With DFT (r2SCAN), we obtain for AgZn6Al17O32 (P-42m) a V/N of 9.5 Å³ per atom.

With rev-vdW-DF2, we obtain for gallium monosulfide (GaS) (C2/m) a V/N of 22.0 Å³ per atom. Measurements on GaS (P63/mmc) find a volume of 21.57 Å³/atom (diffraction).

Calculations on Ba2Sc4Os2SnGe (P4/nmm) with DFT (PBEsol) yield a V/N of 24.4 Å³ per atom.

Calculations on MgIr3GeSb (Pnma) (NM calculation) with DFT (r2SCAN) yield a V/N of 17.0 Å³ per atom.

Calculations on CoMnO2 (Pna21) with r2SCAN+U yield a V/N of 12.6 Å³ per atom.

Calculations on Cs2ZnSnS4 (C2) with r2SCAN+rVV10 yield a V/N of 31.6 Å³ per atom.

With r2SCAN+rVV10, we obtain for LiBiS2 (Cmme) a V/N of 21.3 Å³ per atom.

Calculations on Ta3Co4Zn (Im-3m) with DFT (r2SCAN) yield a V/N of 13.8 Å³ per atom.

With r2SCAN+rVV10, we obtain for InAsSe3 (R-3) a V/N of 26.1 Å³ per atom.

With DFT (r2SCAN), we obtain for Zr3Cu4Sn4 (I-42m) a V/N of 21.1 Å³ per atom.

With r2SCAN+rVV10, we obtain for sodium dichromate(VI) (Na2Cr2O7) (P-3) a V/N of 12.0 Å³ per atom. Experimentally, Na2Cr2O7 (P-1) has a volume of 14.51 Å³/atom (diffraction).

Calculations on TaW4 (I4/mmm) with DFT (r2SCAN) yield a V/N of 16.3 Å³ per atom.

Calculations on ErSnTe (P4/nmm) with DFT (r2SCAN) yield a V/N of 27.6 Å³ per atom.

With hybrid DFT (HSE06), we obtain for LuCuI4 (Pc) a V/N of 42.4 Å³ per atom.

With DFT (r2SCAN), we obtain for LaGa6 (P4/nbm) (no spin) a V/N of 20.3 Å³ per atom.

With DFT (r2SCAN), we obtain for manganese aluminum (MnAl) (Pnma) (NM calculation) a V/N of 12.2 Å³ per atom.

Calculations on Zr5ZnGe3 (P63/mcm) with DFT-LDA yield a V/N of 17.9 Å³ per atom.

Calculations on Cu3PTe4 (I-42m) with r2SCAN+rVV10 yield a V/N of 25.2 Å³ per atom.

With DFT (r2SCAN), we obtain for Si2Te3Se (I-4) a V/N of 65.4 Å³ per atom.

With DFT (r2SCAN), we obtain for RaSi2S5 (Fd-3m) a V/N of 26.5 Å³ per atom.

With r2SCAN+rVV10, we obtain for RuIrSbTeS2 (P21) a V/N of 18.4 Å³ per atom.

Calculations on bismuth scandium oxide (BiScO3) (Pnma) with DFT (r2SCAN) yield a V/N of 13.7 Å³ per atom. Measurements on it find a volume of 13.74 Å³/atom (300 K, diffraction).

Calculations on GdZn6Sn5Sb2As9S (P1) with r2SCANh yield a V/N of 26.4 Å³ per atom.

Calculations on KMo5SeS9 (P-1) with DFT (r2SCAN) yield a V/N of 23.5 Å³ per atom.